Simulation summary

CsCl-type TmCd was studied in LAK, where its polycrystalline shear modulus G equals 32.1 GPa, its isotropic modulus of elasticity E equals 81.9 GPa, its ν (polycrystalline) equals 0.276, its C11 equals 82.6 GPa, its C12 equals 50.1 GPa and its C13 equals 50.1 GPa.
Within r²SCAN, at 300 K with vibrations, perovskite potassium magnesium fluoride is found to have a volume per atom of 12.9 Å³/atom. When KMgF3 (Pm-3m) is measured, the volume is 12.70 Å³/atom (diffraction).
Within HSEsol, BaIrO3 (Pm-3m) is found to have a lattice parameter along the a axis of 3.973 Å. When BaIrO3 (Pm-3m) is measured, a = 4.101 Å (diffraction).
brownmillerite-type Sr2Co2O5 (Ima2) was studied in r²SCAN0, where its local spin moment on Co equals 3.02 μB and its local spin moment on O equals 0.28 μB. In experiments on it, the ordered moment is 3.12 μB (for Co, give or take 0.13, the larger of two, on the octahedral site, at 10 K, by neutron diffraction, on a powder).
rock-salt strontium selenide was studied in HSE06 hybrid DFT, where its volume per atom equals 30.9 Å³/atom. In experiments on SrSe (Fm-3m), the volume is 30.23 Å³/atom (diffraction).
Within revTPSS, zircon-type holmium orthovanadate is found to have a bulk modulus K of 137 GPa. As measured, it has a bulk modulus of 143 GPa (powder, high-pressure X-ray diffraction in argon).
AgAsSe2 (R-3m) was studied in DFT-LDA, where its volume per atom equals 20.0 Å³/atom. In experiments on AgAsSe2 (R-3m), the volume is 22.54 Å³/atom (diffraction).
PbCuAsS3 (Pmn21) (structure relaxed at the r²SCAN level) was studied in HISS, where its calculated bandgap energy equals 2.02 eV. As measured, PbCuAsS3 (Pmn21) has a band gap of 1.33 eV (295 K).